Computed values

In8Y3Ca [R3m, No. 160] by DFT-PBEsol → calculated band gap 0.00 eV
SnIn2ZnO6 [R3, No. 146] by DD-r2SCANH → calculated band gap 3.71 eV
MnTeO3 [P2_1/c, No. 14] by DFT-HSE06 (remark: not the ground state) → calculated band gap 3.00 eV
Hg4ZnSe2Te3 [R3m], +1.5% shear strain between [0001] and [1-100] by DFT-PBEsol → calculated band gap 0.00 eV
Pb3Te2Br2 [C2/m, No. 12] by DD-PBE0 → calculated band gap 1.46 eV
ordered Sr0.5Ca0.5Se2 [P4/nbm, No. 125] by evGW0@PBEsol → calculated band gap 1.81 eV
alpha-HgS by GW (G0W0@PBE) → calculated band gap 2.25 eV [observed: band gap = 2.1 eV (cinnabar (alpha), direct)]
La4Zn4Mg3In [Pm] by DFT-r2SCAN → calculated band gap 0.00 eV
C6H14N4O6 [P2_1/c, No. 14], (100) biaxial strain, ε = +1.5% by HSE06+D3 → calculated band gap 4.74 eV
Re4Ta3Si [Pmmm, No. 47] by DFT (LDA) → calculated band gap 0.00 eV
Ba2SBr2 [R-3m, No. 166] by evGW0@r2SCAN → calculated band gap 5.41 eV
Ba2Ca2Zn2AsPBi2 [Cm, No. 8], at 6 gigapascals by MN12-SX → calculated band gap 0.73 eV
In2Ni3Se2 [R-3m, No. 166] by PBEsol+DMFT → calculated band gap 0.00 eV
Cu6PtNb2Ti [P4mm, No. 99] by DFT-r2SCAN → calculated band gap 0.00 eV
LuSeO3F [P-1, No. 2], (001) biaxial strain, ε = -1% by DFT-r2SCAN → calculated band gap 4.65 eV
CsAcTe2 [P63/mmc] by r2SCAN+rVV10 → calculated band gap 2.20 eV
NbW5Ta6 [Immm, No. 71], (001) biaxial strain, ε = -1.5% by DFT (LDA) → calculated band gap 0.00 eV
CrSO4 [C2/c, No. 15] by LC-ωPBE → calculated band gap 10.59 eV
Sn2NiAg4Au [Amm2, No. 38] by DFT (LDA) → calculated band gap 0.00 eV
Ga4InHgSe8 [P-42m, No. 111], (001) biaxial strain, ε = +1% by DFT-HSE06 → calculated band gap 0.00 eV
CuPdPtRu [F-43m, No. 216], fixed FePtPdCu cell by DFT-PBEsol → calculated band gap 0.00 eV
GaIn3PdSr [Cm, No. 8], [010] axis strained uniaxially by -1% by DFT-HSE06 → calculated band gap 0.00 eV
Cd4Hg2S3Se3 [P3m1, No. 156], +1.6% (0001) biaxial strain, out-of-plane dimension fixed by DFT-HSE06 → calculated band gap 0.93 eV
Ag2SiO3 [P2_12_12_1, No. 19], (001) biaxial strain, ε = -0.75% by B3LYP → calculated band gap 2.41 eV
NaNCO [R3m, No. 160] by DFT-PBEsol → calculated band gap 4.39 eV
CrGa [Pm-3m] by MS0 → calculated band gap 0.00 eV
ZrGe [P6_3/mmc, No. 194], initial structure: wurtzite by DFT-PBEsol → calculated band gap 0.00 eV [observed: ZrGe (Pnma): band gap = 0 eV (metallic, no gap)]
Ti2BiNaO6 [C2/c, No. 15] by optPBE-vdW → calculated band gap 3.13 eV [observed: Ti2BiNaO6 (alloy, R3c): band gap = 3.26 eV (diffuse reflectance)]
TlCsF2 [Amm2, No. 38], fixed RbTlF2 cell by DFT-PBEsol → calculated band gap 2.82 eV
SnCr6P [Pm-3, No. 200] by DFT-HSE06 → calculated band gap 0.00 eV
Al3In5P4Sb4 [R3m, No. 160] by DFT (LDA) → calculated band gap 0.00 eV
ordered InAs0.875Sb0.125 [P-4m2, No. 115], (001) biaxial strain, ε = +3.6% by GAM → calculated band gap 0.00 eV